Mg$_2$SiO$_4$ in #164
functional: DFT (r2SCAN)
lattice constant a: 5.939 Å
lattice constant c: 4.777 Å

NiCu$_3$ in #123
functional: DFT (r2SCAN)
lattice constant a: 2.513 Å
lattice constant c: 7.054 Å

CdZn4Te5 in I-4, neutral Te interstitial, 30-atom cell, from the pure elements
functional: OFR2
remark: doubtful: it includes the strain energy of another functional's geometry
defect formation energy: 2.07 eV

Hf3WO8 in P2
functional: DFT (r2SCAN)
lattice constant a: 4.837 Å
lattice constant b: 5.744 Å
lattice constant c: 5.214 Å

Sr$_3$NBi in #194, (11-20)-oriented surface, thickness t = 7.2 Å
functional: DFT (r2SCAN)
remark: doubtful: the gap is so narrow that the bands may be crossed or inverted
calculated smallest direct gap: 0.064 eV
lab value: bulk Sr3NBi (Pm-3m): band gap 0.89 eV (powder, diffuse reflectance)

SnGe$_2$SSe$_2$ in #156, neutral point defect Se$_\text{Sn}$ (next to 3 S and 3 Se), relative to the pure elements, supercell of 36 atoms
functional: DFT-PBEsol
defect formation energy: 1.39 eV

Zr$_2$ZnN in #63, (001)-oriented surface, thickness t = 6.6 Å
functional: r²SCAN+SOC
work function: 3.48 eV

Zr$_3$GeO$_8$ in #121, point defect Ag$_\text{Ge}$, substituted fraction x = 1/4
functional: r²SCAN+rVV10
substitution energy: 8.29 eV

MgCd$_2$HgTe$_4$ in #156, (11-20)-oriented surface, thickness t = 4.6 Å
functional: DFT-PBEsol
ionization energy: 5.56 eV

BaMnGa$_2$Ge in #10, point defect In$_\text{Ge}$, substituted fraction x = 1/6
functional: DFT-PBEsol
density of states within about 0.4 eV of the Fermi level: 0.383 states/eV per atom

In3GaAs4 in Pm, S substituting for As (site 4 of 4), 1 in 16
functional: MACE-MPA-0 (machine-learned potential)
substitution energy: -0.27 eV

LaSc2Rh9 in C2/m, (100) surface, 8.4 Å film
functional: WC
calculated band gap: 0.00 eV

Nb$_6$Mo in #12, (100)-oriented surface, thickness t = 10.2 Å
functional: DFT (r2SCAN)
surface energy: 2.47 J/m2

Ir$_5$CuAl$_4$ in #123
functional: DFT-PBEsol
elastic constant C33: 388.0 GPa
elastic constant C44: 142.2 GPa
Poisson's ratio (Hill average): 0.279
longitudinal speed of sound in a polycrystal: 5.446 km/s
transverse speed of sound in a polycrystal: 3.015 km/s
elastic Debye temperature: 422.9 K

SrMg2In9 in P4/mmm
functional: hybrid DFT (HSE06)
density of states within about 0.4 eV of the Fermi level: 0.396 states/eV per atom

HfPtPb, (110) film, about 11 Å thick, with Sn for the outermost Pb
functional: hybrid DFT (HSE06)
remark: doubtful: this k-mesh is coarse for a metal
work function: 4.38 eV

Os$_7$Ru$_2$As$_6$ in #146
functional: hybrid DFT (HSE06)
remark: doubtful: it includes the strain energy of another functional's geometry
energy of formation: 0.25 eV/atom

HfIr$_2$Zn in #225, (110)-oriented surface, thickness t = 4.4 Å
functional: DFT-PBEsol
surface energy: 2.11 J/m2

MoAlN$_2$ in #156
functional: PBEsol+DMFT
largest lasting moment of a d shell in the paramagnet: 0.284 μB
largest instantaneous moment of a d shell: 1.786 μB

La$_2$PdAu$_3$Ge$_4$ in #115, point defect Ga$_\text{Ge}$ (site 2 of 3), substituted fraction x = 1/16
functional: DFT-PBEsol
remark: doubtful
substitution energy: -0.35 eV

CeH2P2O6 in P-3m1, two-dimensional structure, 3-layer
functional: HSE06+D3
remark: doubtful: the cell may not be fully relaxed
calculated smallest direct gap: 3.415 eV

In3AlN4 in Pmn21, neutral In-on-Al antisite, 32-atom cell
functional: DFT (r2SCAN)
mean outward shift of the defect site's first shell of neighbours: 0.184 Å
largest shift of a host atom: 0.215 Å

MnCuGa in #194, (10-10)-oriented surface, thickness t = 10.6 Å
functional: PBEsol+DMFT
largest lasting moment of a d shell in the paramagnet: 3.547 μB
largest instantaneous moment of a d shell: 3.692 μB

Ti$_3$Nb$_2$Al$_2$C$_3$ in #166, neutral point defect C$_\text{i}$, periodic cell with 40 atoms
functional: r²SCAN+D3(BJ)
density of states within about 0.4 eV of the Fermi level: 0.358 states/eV per atom